DFT results

Compound & Space group & Case & Theory & Remark & Result & expt. \\
\hline
rock-salt GeC & Fm-3m & +3% biaxial strain in the (001) plane & WC & - & density of states within about 0.2 eV of the Fermi level 0.446 states/eV per atom; mean Fermi velocity 6.863 10⁵ m/s & - \\
PbCdTe2 & R-3m & -2.4% uniaxial strain along [0001] & DFT (PBE) & - & density of states within about 0.2 eV of the Fermi level 0.083 states/eV per atom & - \\
InVTe3 & P3m1 & -1% biaxial strain in the (0001) plane & DFT-LDA & - & density of states within about 0.2 eV of the Fermi level 0.670 states/eV per atom; spin polarisation near the Fermi level 93.04 %; largest spin moment on one atom 2.461 μB & - \\
WB4 & Immm & - & DFT (r2SCAN) & - & density of states within about 0.2 eV of the Fermi level 0.077 states/eV per atom & - \\
Mn2PI & P-6m2 & - & PBE+D2 & not the ground state & density of states within about 0.2 eV of the Fermi level 0.885 states/eV per atom; mean Fermi velocity 2.958 10⁵ m/s; spin polarisation near the Fermi level -28.31 %; largest spin moment on one atom 2.907 μB & - \\
BiTaC2 & P63mc & - & DFT (PBE) & doubtful & density of states within about 0.2 eV of the Fermi level 0.208 states/eV per atom & - \\
Co2Ni2Al3 & R-3m & +2.4% biaxial strain in the (0001) plane & DFT (PBE) & - & density of states within about 0.2 eV of the Fermi level 1.043 states/eV per atom; spin polarisation near the Fermi level -40.11 %; largest spin moment on one atom 0.931 μB & - \\
HfTaSi & Amm2 & +1.5% uniaxial strain along [010] & DFT (PBE) & - & density of states within about 0.2 eV of the Fermi level 0.725 states/eV per atom; energy relative to the unstrained cell 1.151 meV/atom; uniaxial stress, positive in tension 1.394 GPa & - \\
PtRu5 & P-3m1 & - & DFT (PBE) & - & density of states within about 0.2 eV of the Fermi level 1.030 states/eV per atom & - \\
SrN2 & I4/mmm & - & DFT (PBE) & - & density of states within about 0.2 eV of the Fermi level 0.537 states/eV per atom; mean Fermi velocity 4.886 10⁵ m/s & - \\
Ni & Fm-3m & - & DFT (PBE) & - & density of states within about 0.2 eV of the Fermi level 1.597 states/eV per atom; mean Fermi velocity 2.938 10⁵ m/s; spin polarisation near the Fermi level -78.93 %; largest spin moment on one atom 0.653 μB; Drude plasma energy (mean over directions) 7.234 eV; resistivity times mean free path, ρλ (mean over directions) 3.992 10⁻¹⁶ Ω m² & ordered moment = 0.6 μB (fcc, for Ni, 0 K, neutron diffraction), plasma energy = 4.88 eV (Drude fit by eye to infrared optical constants); Ni (Fm-3m): product of resistivity and mean free path = 18.3 10⁻¹⁶ Ω m² (film, 295 K, by Fuchs' model, Fuchs-Sondheimer fit of resistivity against thickness) \\
PdSn & Pnma & -0.5% biaxial strain in the (010) plane & PW91 & - & density of states within about 0.2 eV of the Fermi level 0.238 states/eV per atom & - \\
TaRuCoAl & P4mm & - & DFT (PBEsol) & - & density of states within about 0.2 eV of the Fermi level 0.564 states/eV per atom; mean Fermi velocity 2.839 10⁵ m/s & - \\
NbTa5IrPt & Pmm2 & +2% biaxial strain in the (100) plane & DFT (r2SCAN) & - & density of states within about 0.2 eV of the Fermi level 0.713 states/eV per atom; energy relative to the unstrained cell 21.44 meV/atom; mean in-plane stress, positive in tension 9.762 GPa & - \\
NaCl-type HoSb & - & on the lattice of HoBi & DFT (r2SCAN) & - & density of states within about 0.2 eV of the Fermi level 0.574 states/eV per atom; mean Fermi velocity 1.117 10⁵ m/s; spin polarisation near the Fermi level -72.71 %; largest spin moment on one atom 3.808 μB & unstrained HoSb (Fm-3m): ordered moment = 9.3 μB (powder, for Ho, neutron diffraction) \\
Ag3Cu3Sn2 & Amm2 & - & DFT (PBE) & - & density of states within about 0.2 eV of the Fermi level 0.298 states/eV per atom & - \\
SnReSe4 & P2/m & at 1.5 GPa & LDA (VWN) & - & density of states within about 0.2 eV of the Fermi level 0.631 states/eV per atom; largest spin moment on one atom 0.000 μB & - \\
BaSrRu2O6 & Imm2 & - & revTPSS & - & density of states within about 0.2 eV of the Fermi level 0.322 states/eV per atom; spin polarisation near the Fermi level -51.58 %; largest spin moment on one atom 1.316 μB & - \\
OsFeSb3As & Pm & - & LDA (VWN) & doubtful & density of states within about 0.2 eV of the Fermi level 0.290 states/eV per atom & - \\
CdTe & P63/mmc & - & DFT-LDA & - & density of states within about 0.2 eV of the Fermi level 0.241 states/eV per atom; mean Fermi velocity 4.562 10⁵ m/s & - \\
Cd5Sn & R32 & +2% biaxial strain in the (0001) plane & DFT-LDA & - & density of states within about 0.2 eV of the Fermi level 0.420 states/eV per atom & - \\
HfSnO2Te2 & Cmmm & at 16 GPa & DFT (PBE) & - & density of states within about 0.2 eV of the Fermi level 0.236 states/eV per atom & - \\
ZrTi3Si4 & Pmmm & - & DFT (r2SCAN) & - & density of states within about 0.2 eV of the Fermi level 0.525 states/eV per atom & - \\
NiSi & Pmmn & - & LDA (VWN) & - & density of states within about 0.2 eV of the Fermi level 0.288 states/eV per atom; mean Fermi velocity 5.740 10⁵ m/s & - \\
YLaN2 & P4/mmm & on the lattice of YLuN2 & DFT (PBE) & - & density of states within about 0.2 eV of the Fermi level 0.253 states/eV per atom; mean Fermi velocity 4.219 10⁵ m/s & - \\
FeB-type TiSi & - & - & DFT (r2SCAN) & - & density of states within about 0.2 eV of the Fermi level 0.281 states/eV per atom & - \\
MnCoPdNi & Pmmm & +1% biaxial strain in the (001) plane & DFT (r2SCAN) & - & density of states within about 0.2 eV of the Fermi level 0.531 states/eV per atom; spin polarisation near the Fermi level -48.91 %; largest spin moment on one atom 3.730 μB & - \\
Ba3Al2Si2 & Immm & +2% biaxial strain in the (010) plane & DFT (PBE) & - & density of states within about 0.2 eV of the Fermi level 0.478 states/eV per atom & - \\
Sn2SeTe3 & P3m1 & - & DFT-LDA & - & density of states within about 0.2 eV of the Fermi level 0.564 states/eV per atom & - \\
GeSi4C4Sn & P3m1 & at 6 GPa & GFN1-xTB (tight binding) & - & density of states within about 0.2 eV of the Fermi level 0.221 states/eV per atom & - \\
BaPt5 & P6/mmm & - & DFT (PBE) & - & density of states within about 0.2 eV of the Fermi level 0.658 states/eV per atom & - \\
ZrZn3 & Pm-3m & - & DFT (PBEsol) & - & density of states within about 0.2 eV of the Fermi level 0.648 states/eV per atom; mean Fermi velocity 4.343 10⁵ m/s; shear modulus (Hill average) 51.88 GPa; Young's modulus (Hill average) 134.4 GPa; elastic constant C11 146.2 GPa; elastic constant C12 90.75 GPa & - \\